DFT results

rhombohedral TaRhCu3Ni (R3m) was studied in MACE-MPA-0 (machine-learned potential), where its cell volume per atom equals 13 Å^3/atom.
tetragonal Ru4NiPt3Al8 (I4/mmm) was studied in PBEsol, where its cell volume per atom equals 13 Å^3/atom.
Within optB86b-vdW, hexagonal Mg2Ga (P63/mmc) is found to have a cell volume per atom of 20 Å^3/atom. In the lab, Mg2Ga (P-62c) shows a volume of 20.15 Å³/atom (diffraction).
Within r2SCAN, tetragonal Ca3Mg4 (I4/mmm) is found to have a cell volume per atom of 30 Å^3/atom.
tetragonal NbMo (P4/nmm) was studied in r²SCAN+SOC, where its cell volume per atom equals 17 Å^3/atom.
Ag2Cu3 (Fmmm) was studied in EAM (force field), where its cell volume per atom equals 14 Å^3/atom.
orthorhombic Cu3Al (Immm) was studied in PBEsol, where its cell volume per atom equals 12 Å^3/atom.
trigonal Ba2Mg2AsPH2 (P31m) was studied in PBEsol, where its cell volume per atom equals 21 Å^3/atom.
Within PBEsol, orthorhombic PdCu2Ag6 (Immm) is found to have a cell volume per atom of 15 Å^3/atom.
tetragonal MoRh6Ga (P4/mmm) was studied in OFR2, where its cell volume per atom equals 14 Å^3/atom.
Within HSE06, hexagonal SrAgP (P63/mmc) is found to have a cell volume per atom of 23 Å^3/atom. When it is measured, the volume is 23.09 Å³/atom (diffraction).
orthorhombic Cd2HgTe3 (Cmc21) was studied in r²SCAN+rVV10, where its cell volume per atom equals 35 Å^3/atom.
tetragonal Fe5AlSi4 (P4/mmm) was studied in PBEsol, where its cell volume per atom equals 10 Å^3/atom.
Within HSE06, Cs6K4CuAgSb4 (P2/m) is found to have a cell volume per atom of 42 Å^3/atom.
tetragonal PdNiP (P4/nmm) was studied in PBEsol, where its cell volume per atom equals 13 Å^3/atom.
Within PET-OMAD-S (machine-learned potential), cubic AgInBi (F-43m) is found to have a cell volume per atom of 26 Å^3/atom.
Within MS-B86bl, tetragonal LaAu4 (I4/mmm) is found to have a cell volume per atom of 21 Å^3/atom.
Within MACE-MPA-0 (machine-learned potential), trigonal SnSi3C2Ge2 (P3m1) is found to have a cell volume per atom of 17 Å^3/atom.
HfPdCuGa (F-43m) was studied in r²SCAN+SOC, where its cell volume per atom equals 15 Å^3/atom.
trigonal Mg2Y3In (P-3m1) was studied in SOGGA, where its cell volume per atom equals 26 Å^3/atom.
monoclinic Al5N3As2 (C2) was studied in r2SCAN, where its cell volume per atom equals 14 Å^3/atom.
monoclinic Ta4Nb4Cr12CoNi3 (C2/m) was studied in PBEsol, where its cell volume per atom equals 13 Å^3/atom.
Within PBEsol, tetragonal CaNiAsN (P4/nmm) is found to have a cell volume per atom of 15 Å^3/atom.
Within WC, hexagonal LiBaP (P-6m2) is found to have a cell volume per atom of 25 Å^3/atom.
rhombohedral CaMgP2Se6 (R3) was studied in HSE06+D3, where its cell volume per atom equals 26 Å^3/atom.
monoclinic Sr2Pd6Ga (C2/m) was studied in BEEF-vdW, where its cell volume per atom equals 20 Å^3/atom.
Within PET-MAD-S 1.6 (machine-learned potential), tetragonal Pb5S4Se (I4/m) is found to have a cell volume per atom of 27 Å^3/atom.
tetragonal Zr2Pd2AlSb (I-42d) was studied in PBEsol, where its cell volume per atom equals 20 Å^3/atom.
MgHg4Se3STe (C2221) was studied in PBEsol, where its cell volume per atom equals 29 Å^3/atom.
triclinic Zn5TeS2Se2 (P1) was studied in PBEsol, where its cell volume per atom equals 22 Å^3/atom.
orthorhombic lithium orthoniobate (Pmn21) was studied in r2SCAN, where its cell volume per atom equals 11 Å^3/atom. Measurements on Li3NbO4 (C2/m) find a volume of 9.48 Å³/atom (300 K, diffraction).
orthorhombic Ba3PbV2O8 (Amm2) was studied in PBEsol, where its cell volume per atom equals 14 Å^3/atom.